When Ga2AlN2P (Imm2) ((100) plane strained biaxially by +1%) is calculated with WC, the atomic volume is 14.2 A^3/atom.
We ran r2SCAN on RbMgH2F (P4/mmm) (remark: without LO-TO splitting) and found that its maximum zone-center phonon frequency (no LO-TO splitting) is 1087 cm-1.
When TiSiO4 (I-4) (+1% biaxial strain in the (001) plane) is calculated with PBEsol, the a-axis lattice constant is 5.647 Å, the c is 7.789 Å, the volumetric mass density is 1.871 g/cm^3, the mean nearest-neighbor separation is 1.658 Å, the smallest first-neighbour distance of oxygen is 1.629 Å and the longest O bond length in the first coordination shell is 1.801 Å.
We ran HSE06 on SrZn2CdGa (I4mm) and found that its DOS within ~0.2 eV of E_F is 0.348 states/eV per atom.
When SrGa2Se2Te2 (Cccm) (in the BaGa2Se2Te2 lattice) is calculated with HSE06, the theoretical electronic band gap is 1.94 eV.
We ran HSE06 on Sr2Ni3 (Immm) and found that its formation enthalpy is 0.09 eV/atom.
When NiAs-type MgS is calculated with r2SCAN, the atomic volume is 17.7 A^3/atom. When MgS (Fm-3m) is measured, the volume is 17.61 Å³/atom (diffraction).
When ScRhAu2 (P4/mmm) is calculated with PET-MAD-S 1.6 (machine-learned potential), the lowest optical-branch frequency at the BZ center (negative for an imaginary mode) is 90.84 cm-1.